{"formula": "Sr2ScCuO6", "sg": "Fm-3m, no. 225", "xc": "LDA+U", "volume [Å³ per atom]": 11.5}
{"formula": "Sm2OS2", "sg": "P2_1/c, no. 14", "xc": "PBEsol", "volume [Å³ per atom]": 19.7}
{"formula": "ZrOTe", "sg": "P4/nmm, no. 129", "xc": "HSE06+D3", "volume [Å³ per atom]": 19.8}
{"formula": "RuRh8", "sg": "I4/mmm, no. 139", "xc": "r2SCAN", "volume [Å³ per atom]": 13.7}
{"formula": "CsCuO", "sg": "I4/mmm, no. 139", "xc": "PBEsol", "volume [Å³ per atom]": 23.7, "measured": "CsCuO (Ama2): volume = 25.60 Å³/atom (diffraction)"}
{"formula": "H2HgNCl", "sg": "Pmma, no. 51", "xc": "rev-vdW-DF2", "volume [Å³ per atom]": 15.3}
{"formula": "FeCoPtNi", "sg": "R3m", "xc": "EAM (force field)", "volume [Å³ per atom]": 11.9}
{"formula": "Pb3ZrTiSnO9", "sg": "Cm", "xc": "LAK", "volume [Å³ per atom]": 14.1}